Calculated properties

Task: estimate the GGA-PBE result for SnGe<sub>2</sub>SiO<sub>8</sub> (space group Pmmm).
Answer: cell length a 2.944 Å, b-axis lattice constant 6.368 Å, c-axis length 6.431 Å, ρ<sub>calc</sub> 5.787 g cm⁻³, mean distance to the closest neighbouring atom 1.891 Å and mean nearest-neighbour (NN) distance of germanium for a coordination number of 6 1.929 Å

Q: What does GGA-PBEsol give for AlGaP2 (space group Cm)?
A: The ρ<sub>calc</sub> is 3.248 g cm⁻³, the mean distance to the closest neighbouring atom is 2.360 Å, the cell length a is 12.79 Å, the b-axis lattice constant is 3.858 Å, the c-axis length is 10.90 Å and the ∠(a, c) of the conventional cell is 115.2 degrees.

Task: estimate the DFT-LDA result for Al<sub>2</sub>SbP (space group P-4m2) (remark: doubtful: it includes the strain energy of another functional's geometry).
Answer: enthalpy of mixing ΔH<sub>mix</sub> from the F-43m end members AlP and AlSb 69.46 meV per atom

Q: What does r²SCAN+rVV10 give for a tetragonal BaO<sub>2</sub>(001) slab (3.4 Å thick layer)?
A: The surface formation energy is 0.48 J m-2.

Q: What does PET-OMat-S (machine-learned potential) give for an In<sub>2</sub>Al<sub>3</sub>P<sub>2</sub>As<sub>3</sub>(11-20) slab (space group R3m) (8.1 Å thick layer)?
A: The surface formation energy is 0.59 J m-2.

Q: What does GGA-PBE give for the neutral V<sub>Te</sub> defect (site 1 of 5) in Bi<sub>2</sub>Sb<sub>2</sub>STe<sub>5</sub> (space group P1) (supercell size: 30 atoms)?
A: The calculated E<sub>gap</sub> (HOMO-LUMO) is 0.193 eV.

Task: estimate the PBE+D3(BJ) result for a 2D form of SnMoS<sub>4</sub> (space group Cm) (1L).
Answer: cleaving energy 0.47 J m-2

Q: What does PET-OMat-S (machine-learned potential) give for a CsCl-type CoSi(110) slab (space group Pm-3m) (9.8 Å thick layer)?
A: The surface formation energy is 0.81 J m-2.

Q: What does MS2 give for TaNb<sub>3</sub>N<sub>4</sub> (space group P-6m2)?
A: The density of states within about 0.4 eV of the Fermi energy is 0.179 states/eV per atom.

Q: What does GGA-PBE give for MnP-type IrSi (space group Pnma)?
A: The cell length a is 5.575 Å, the b-axis lattice constant is 3.275 Å and the c-axis length is 6.315 Å.
Experiment gives it a = 5.546 Å (powder, on the paper's own axes).

Task: estimate the RPBE result for Sr<sub>2</sub>ZrTiO<sub>6</sub> (space group Pmm2).
Answer: formation enthalpy -3.12 eV atom⁻¹

Q: What does GGA-PBEsol give for an InGa<sub>5</sub>As<sub>6</sub>(10-10) slab (space group P31m) (6.1 Å thick layer)?
A: The surface formation energy is 0.61 J m-2.

Q: What does GGA-PBE give for spinel ZnIn2O4 (space group Fd-3m) (remark: doubtful: it includes the strain energy of another functional's geometry)?
A: The formation enthalpy is -1.51 eV atom⁻¹.

Q: What does rev-vdW-DF2 give for a 4H-SiC(10-10) slab (space group P6<sub>3</sub>mc) (8.0 Å thick hydrogen-passivated film) (remark: doubtful: it includes the strain energy of another functional's geometry)?
A: The surface energy γ relative to the bulk crystal and gas-phase H<sub>2</sub> is 0.228 J m-2.

Q: What does HSE give for an Al<sub>3</sub>As<sub>2</sub>Sb(11-20) slab (space group P3m1) (4.1 Å thick layer)?
A: The calculated direct gap E<sub>g</sub>,dir is 2.657 eV.

Q: What does MACE-MPA-0+D3(BJ) (machine-learned potential) give for CrBr2 (space group C2/m) (remark: not the ground state)?
A: The atomic volume is 26.2 A^3/atom.